Calculated properties

AlNbO4 [Pnc2] | r2SCAN meta-GGA | unit-cell edge length a 4.820 Å | b lattice parameter 4.601 Å | unit cell dimension c 5.459 Å | calculated density 5.044 g/cm³ | average nearest-neighbor distance ⟨d_NN⟩ 1.882 Å
HgLiRbTe2 [I-4m2] | DFT (PBEsol) | hole conductivity effective mass (directional harmonic mean) 0.175 m_e | VRH shear modulus G 10.18 GPa | modulus of elasticity (Hill average) 26.27 GPa | C11 47.13 GPa | C12 7.26 GPa
BiF3 [Cmcm] | HSE06+D3 (remark: without LO-TO splitting) | highest phonon wavenumber at q = 0 (without LO–TO splitting) 427 cm-1
delafossite AgAlO2 [R-3m] | DD-RSH-CAM | theoretical band-gap energy 3.62 eV [experimental value: band gap = 3.2 eV (3-layer polytype, powder, diffuse reflectance)]
LaMo2Sn2C [P4/mmm] | HSE06 hybrid DFT | bulk elastic modulus 149 GPa
O4SiTi [I-4] | DFT (PBEsol) | C33 127.5 GPa | C44 32.95 GPa | Poisson's ratio (Voigt–Reuss–Hill average) 0.386 | longitudinal sound velocity v_l (polycrystalline) 8.520 km/s | transverse sound velocity v_t of the polycrystalline aggregate 3.675 km/s | Debye temperature from elastic constants 450.9 K
BiGaPt2Zr2 [I-42d] | HSE06 hybrid DFT | theoretical band-gap energy 1.25 eV
BiGeTe3 [R-3] | rVV10 | VRH shear modulus G 13.94 GPa | modulus of elasticity (Hill average) 35.68 GPa | C11 57.81 GPa | C12 18.48 GPa | C13 17.69 GPa | C33 31.11 GPa
AsAu3Te4 [I-42m], +2.25% biaxial strain in (001), no Poisson relaxation | r2SCAN meta-GGA (remark: without LO-TO splitting) | highest phonon wavenumber at q = 0 (without LO–TO splitting) 156 cm-1
GaPZr2 [R-3m] | PET-MAD-S 1.6 (machine-learned potential) | lowest Γ-point phonon frequency excluding acoustic modes (imaginary reported as negative) 148.1 cm-1
Hf2S [P63/mmc], -1.5% biaxial strain in the (0001) plane | HSE06 hybrid DFT | mean atomic volume 19.0 A^3/atom
K3ClBr2 [P-3m1], at 0.5 GPa | DFT-LDA | average high-frequency dielectric constant 2.587 | mean long-wavelength refractive index 1.609 | signed birefringence (n_ε − n_ω) -0.002
AsB4NP2 [Pm] | r2SCAN meta-GGA (remark: without LO-TO splitting) | highest phonon wavenumber at q = 0 (without LO–TO splitting) 888 cm-1
GaRu2W [P4/mmm] | HSE06 hybrid DFT (remark: without LO-TO splitting) | highest phonon wavenumber at q = 0 (without LO–TO splitting) 234 cm-1
BeCd2STe2 [I-4m2] | DFT (PBEsol) | formation energy -0.41 eV/atom
GaN [P63/mmc] | vdW-DF3-opt1 | formation energy -0.04 eV/atom [experimental value: GaN (P63mc): formation enthalpy = -37.7 kcal/mol, or -0.817 eV/atom (standard heat of formation extracted from N2 equilibrium pressure curve, equilibrium N2 pressure)]